First-principles data

NiZrF6 (space group Fm-3m), +1.5% biaxial strain in the (001) plane, other dimensions held
functional: HSE06
lowest zone-centre optic mode frequency (negative when imaginary): 55.41 1/cm

monoclinic Ba₂BiO₆Ta, uniaxial strain ε = -2% along [001]
functional: r²SCAN
first-shell O bond distance (max.): 1.998 Å
average transverse strain: 0.716 %

WCl3 (space group R-3c)
functional: rSCAN
remark: doubtful: a missing or small moment may come from starting with too little spin, or none
DOS within ~0.2 eV of EF: 0.861 states/eV per atom

Nb-Pt compound NbPt₃ (space group Pm-3m, #221)
functional: r²SCAN
cell volume per atom: 16 Å3/atom
experimental value: NbPt3 (P21/m): volume 15.35 Å³/atom (diffraction)

CrGa2S4 (space group P-3m1), -0.75% biaxial strain in the (0001) plane
functional: PBEsol+DMFT
calculated electronic band gap: 0.0 eV

Zr-V-Mo compound Zr₂VMo (space group R-3m, #166)
functional: MACE-MPA-0 (machine-learned potential)
ΔEf: 0.1 eV/atom

tantalum titanium molybdenum phosphide (TaTiMo₂P₄) (space group Amm2, #38)
functional: PET-OMat-S (machine-learned potential)
ΔEf: -0.8 eV/atom

Pd-Sn-Bi compound PdSnBi₂ (space group Cmmm, #65)
functional: PBEsol+DMFT
max. long-lived d moment (PM state): 0.010 Bohr magnetons
largest instantaneous d-electron local moment: 0.683 Bohr magnetons
m*/m_band: 1.004

Zr2PtNiGe2 (space group P-4m2), on the lattice of Ti2PtNiGe2
functional: MS2
calculated electronic band gap: 0.4 eV

Mg2Cd2ZnSe5 (space group I-4m2)
functional: PBEsol
Debye temperature derived from elastic moduli: 214.1 K

ordered Al₀.₅In₀.₅Sc (space group Pmmm, #47)
functional: MS2
DOS within ~0.2 eV of EF: 0.814 states/eV per atom
mean Fermi velocity ⟨vF⟩: 2.946 10⁵ m/s

barium tin oxide (BaSnO₃) (space group Cmcm, #63)
functional: PET-OMAD-S (machine-learned potential)
cell volume per atom: 14 Å3/atom
experimental value: BaSnO3 (Pm-3m): volume 13.87 Å³/atom (diffraction)

lanthanum rhodium zinc carbide (La₂RhZnC) (space group P4/mmm, #123)
functional: HSE12+SOC
calculated electronic band gap: 0.0 eV

CGe₃PbSi₂Sn (space group Cm, #8)
functional: r²SCAN+rVV10
remark: doubtful: it includes the strain energy of another functional's geometry
ΔEf: 0.3 eV/atom

NS2O (space group P-1)
functional: r²SCAN+D3(BJ)
lattice parameter b: 7.754 Å
unit cell dimension c: 10.27 Å
density: 2.123 g cm⁻³
avg. NN distance rNN: 1.535 Å
shortest bond length from O to its first coordination sphere: 1.466 Å
first-shell O bond distance (max.): 1.467 Å

SrSi2 (space group P63mc)
functional: SOGGA
cell volume per atom: 23 Å3/atom
experimental value: SrSi2 (P4332): volume 23.26 Å³/atom (diffraction)